DFT results

MgGe₂O₅ in Pbam
functional: an independent-particle absorption spectrum (r2SCAN, shifted to HSE06's gap)
calculated absorption onset relative to the band gap: 0.54 eV
optical anisotropy Δn (589 nm): 0.043
n(589 nm): 1.84

indium selenide (In₂Se₅) in C2/m
functional: HSE06+D3
calculated minimum direct band gap: 1.71 eV
calculated energy gap including spin-orbit interaction: 1.41 eV
calculated density: 5.81 g/cm^3
ΔE vs. competing phases: 60 meV atom⁻¹

Be₃Si₉B₃₆C in R3m
functional: DFT-r2SCAN
maximum electromechanical coupling coefficient k_t²: 0.2 %
d_33,max: 0.9 pC/N
e_33,max: 0.26 C/m2
largest thin-film transverse piezoelectric coefficient e31,f: 0.13 C/m2
maximum longitudinal piezoelectric voltage coefficient: 8.6 mV m/N
(e31,f²/ε)_max: 0.2 GPa

chalcopyrite zinc silicon arsenide in I4̄2d
functional: HISS
calculated electronic band gap at the HISS level: 2.03 eV
offset of the lowest direct gap above the band gap calculated with HISS: 0.00 eV
observed: band gap 1.75 eV

Zr₄In₅ intermetallic in I4/mmm, (110) surface plane
functional: DFT-r2SCAN
surface energy per unit area: 1.32 J m-2

Sb3Se2 in R-3m
functional: r2SCAN+rVV10
calculated density: 6.27 g/cm^3
ΔE vs. competing phases: 68 meV atom⁻¹
E_coh: 2.88 eV per atom
total DOS at the Fermi energy: 0.58 per eV per atom

Ag₂SnTeSe₂ (101) surface in Cmc2₁
functional: r2SCAN+rVV10
surface energy per unit area: 0.38 J m-2

BeSiBiP in Cc
functional: Boltzmann equation in r2SCAN
off-diagonal share of the lattice thermal conductivity at 300 K from r2SCAN Boltzmann transport: 0.08 %
ratio of κ_L in the most conductive direction to that in the least conductive at 300 K (Boltzmann transport, r²SCAN): 1.07
worst-direction phonon thermal conductivity k_ph at 300 K (Boltzmann transport, r2SCAN): 33.00 W/m-K
mean ratio of phonon line width to phonon frequency at 300 K (DFT-BTE, r2SCAN): 0.41 %
average lattice thermal conductivity at 300 K from the Boltzmann transport equation with r2SCAN: 33.83 W/m-K
r2SCAN orientationally averaged lattice thermal conductivity κ_lat for 20 nm grains at 300 K: 2.87 W/m-K

CoRu₃ intermetallic in P6̄m2
functional: DFT-r2SCAN
calculated bandgap energy: 0.00 eV

Ba₂V₂Te₂O₁₁ in P2₁/m
functional: r2SCAN+U
calculated density: 4.83 g/cm^3
ΔE vs. competing phases: 3 meV atom⁻¹

Ti₃CO₂ (010) surface in Fddd
functional: DFT-r2SCAN
surface energy per unit area: 1.48 J m-2

scandium hafnium nitride (ScHf₅N₆) in C2/m
functional: isotropic Eliashberg theory in r2SCAN
superconducting critical temperature T_c from the isotropic Eliashberg equations: 7.1 K

yttrium aluminum sulfide (Y₃AlS₆) in Pnnm, (310) surface plane
functional: DFT-r2SCAN
remark: may be polar
surface energy per unit area: 0.88 J m-2

GdMg2Cu in Cmcm
functional: DFT-r2SCAN
calculated density: 5.14 g/cm^3
ΔE vs. competing phases: 7 meV atom⁻¹
E_coh: 2.98 eV per atom
total DOS at the Fermi energy: 0.48 per eV per atom

BiInO3 in Pna21
functional: HSE06, of the electrons alone, at long wavelengths
Δn: 0.104
refractive index n: 2.247

titanium tin oxide (Ti₃Sn₂O₁₀) in Cmm2
functional: r2SCANh
volume: 11.0 A^3/atom

Lu6Mn23 in Fm-3m
functional: r2SCAN+DMFT at 600 K with a fixed double counting, paramagnetic, from the conductivity under 0.5 eV
plasma energy ħω_p from σ_1(ω) below 0.5 eV in dynamical mean-field theory: 3.81 eV

praseodymium titanium oxide (Pr₂TiO₅) in Pnma
functional: DFT-HSE06
remark: 4f levels left out
calculated bandgap energy: 5.17 eV

scandium nickel silicide (Sc₃Ni₂Si₃) in Cmcm
functional: DFT-r2SCAN
bulk resistivity at room temperature: 41.5 μΩ-cm

MgCd2Te3 in Cc
functional: DFT-r2SCAN
net magnetic moment μ: 0.00 μB per atom

TiV₂Cr intermetallic in Immm
functional: DFT-r2SCAN
calculated density: 5.94 g/cm^3
ΔE vs. competing phases: 65 meV atom⁻¹
E_coh: 4.33 eV per atom
total DOS at the Fermi energy: 1.09 per eV per atom

Sr₃Ni₄Zn₄ intermetallic in Immm
functional: DFT-r2SCAN
ratio of the second-largest to the largest principal plasma energy: 0.85
flat-surface absorptance averaged over the solar spectrum: 37 %
visible light transmittance of a film 200 nm thick: 0.00 %
plasmonic FOM (−Re ε/Im ε) at 555 nm: 0.36
spectral reflectance at 555 nm: 61 %
reflectivity difference ΔR between polarisations at λ = 555 nm: 2 points

strontium indium tantalum oxide (Sr₂InTaO₆) in I4/m
functional: DFT-HSE06
calculated minimum direct band gap: 5.92 eV
calculated energy gap including spin-orbit interaction: 5.90 eV
observed: Sr2InTaO6 (P21/c): band gap 3.84 eV (powder, diffuse reflectance)

barium zinc oxysulfide in Cmcm
functional: DFT-r2SCAN
lattice thermal conductivity κ_a at 300 K from r2SCAN BTE calculations: 3.33 W/m-K
lattice contribution to the thermal conductivity along b at 300 K (Boltzmann transport, r2SCAN meta-GGA): 2.56 W/m-K
κ_L along c at 300 K (r2SCAN-BTE): 4.09 W/m-K
mean free path above which phonons carry half of the heat at 300 K (Boltzmann transport, r²SCAN): 26.2 nm
Tr(κ_L)/3 of the isotopically pure material at 300 K (BTE, r2SCAN functional): 3.35 W/m-K
τ_4ph⁻¹/τ_tot⁻¹ for heat-carrying modes (r2SCAN-BTE, T = 300 K): 9.4 %

chalcopyrite MgSnAs₂ (110) surface
functional: r2SCAN+rVV10
ionization energy: 5.43 eV

HfPdCu intermetallic in I4mm, (110) surface plane
functional: DFT-r2SCAN
surface energy per unit area: 1.71 J m-2

indium tin oxide (In₃SnO₆) in R3̄
functional: DFT-r2SCAN
bulk resistivity at room temperature: 16.9 μΩ-cm

sodium copper iron oxide (Na₄Cu₃FeO₈) in R3̄m
functional: Boltzmann equation in r2SCAN+U
remark: without scattering by spins
ratio of maximum to minimum directional lattice thermal conductivity at 300 K from the Boltzmann transport equation with r2SCAN+U: 1.82
minimum over directions of the lattice thermal conductivity κ_l at 300 K from Boltzmann transport using r2SCAN with a Hubbard U correction: 9.58 W/m-K
average lattice thermal conductivity at 300 K from the Boltzmann transport equation with r2SCAN+U: 14.82 W/m-K
average κ_lat (r2SCAN+U, 300 K, grain size 20 nm): 6.4 W/m-K

samarium palladium antimonide (SmPdSb₂) in P4/nmm
functional: DFT-r2SCAN
volume: 24.3 A^3/atom

magnesium orthotellurate in R3̄
functional: DFT-HSE06
lattice contribution to the a-axis thermal conductivity at 300 K (HSE06 + BTE): 7.53 W/m-K
b-axis lattice thermal conductivity at 300 K (HSE06, phonon BTE): 7.53 W/m-K
lattice thermal conductivity along the c axis at 300 K (BTE, HSE06): 7.56 W/m-K
phonon MFP at 50% of cumulative κ_L at 300 K from the HSE06 Boltzmann transport equation: 37.3 nm
κ_L,avg (300 K, isotopically pure, BTE, HSE06): 7.62 W/m-K
proportion of heat-carrying phonon scattering due to 4-phonon interactions at 300 K (Peierls-Boltzmann equation, HSE06 hybrid functional): 5.9 %

niobium nitride (Nb₄N₅) in I4/m
functional: r2SCAN+DMFT at 600 K
remark: with mostly assumed scattering
κ_e(600 K) from paramagnetic DMFT: 46.7 W/m-K

Ga₄GeSb₂Te in I4̄
functional: DFT-HSE06
net magnetic moment μ: 0.00 μB per atom